{"formula": "MnInAl", "sg": "P42/mmc", "xc": "HSE12s", "remark": "not the ground state; doubtful", "V/N [Å3/atom]": 22.1}
{"formula": "LaAgPdAu", "sg": "Pmmm", "xc": "LDA", "heat of formation [eV atom⁻¹]": -0.41}
{"formula": "SrMg2CuGa", "sg": "I4mm", "xc": "PET-OMAD-S (machine-learned potential)", "remark": "without LO-TO splitting", "highest-frequency Γ mode without LO–TO splitting [cm-1]": 243}
{"formula": "Pb", "sg": "Fm-3m", "measured": "C44 14 GPa (fcc, single crystal), Poisson's ratio 0.44 (fcc), longitudinal speed of sound 1.96 km/s (298 K), transverse speed of sound 700 m/s (rolled), Debye temperature 105 K (compiled low-temperature limit)", "xc": "LDA", "C44 [GPa]": 21.26, "ν (Hill average)": 0.384, "longitudinal wave speed c_L in a polycrystal [km/s]": 2.458, "aggregate shear-wave velocity V_S [km/s]": 1.068, "Debye temperature Θ_D from the average sound velocity [K]": 116.6}